Calculated properties

Task: estimate the DFT-PBEsol result for Fe₂SeTe (space group P-6m2).
Answer: V/N 16.2 Å3/atom

Task: estimate the DFT-PBE result for BiGe₄Sb₃Te₁₀ (space group Pm).
Answer: V/N 32.9 Å3/atom

When IrMo (Pmma) is measured, the volume is 14.64 Å³/atom (diffraction).
Q: What does DFT (LDA) give for IrMo (space group P-6m2)?
A: The V/N is 14.4 Å3/atom.

In the lab, CSi (24-layer polytype, R3m) shows a volume of 10.37 Å³/atom (diffraction).
Task: estimate the PET-OMat-S (machine-learned potential) result for CSi (space group C2).
Answer: V/N 10.8 Å3/atom

Q: What does DFT-r2SCAN give for Ta3Nb3AsP5 (space group Cm)?
A: The V/N is 16.1 Å3/atom.

Task: estimate the vdW-DF-cx result for GeHfO₈Sn₂ (space group Immm).
Answer: V/N 12.0 Å3/atom

In the lab, AlLaO3 (R-3c) shows a volume of 11.05 Å³/atom (diffraction).
Q: What does DFT-PBE give for rhombohedral perovskite AlLaO₃?
A: The V/N is 11.1 Å3/atom.

In the lab, LaPd3 (Pm-3m) shows a volume of 18.98 Å³/atom (diffraction).
Task: estimate the optB88-vdW result for L12 LaPd₃ (space group Pm-3m).
Answer: V/N 19.2 Å3/atom

Q: What does DFT-PBE give for TiGe2O6 (space group C2)?
A: The V/N is 15.7 Å3/atom.

Q: What does DFT-PBEsol give for Ti2ZrTaGe4Si4 (space group C222)?
A: The V/N is 15.3 Å3/atom.

Task: estimate the PBE+D3(BJ) result for SSb₂SeTe (space group R3m).
Answer: V/N 26.8 Å3/atom

Q: What does MACE-MPA-0 (machine-learned potential) give for NbO₄Zr (space group P-4m2)?
A: The V/N is 11.3 Å3/atom.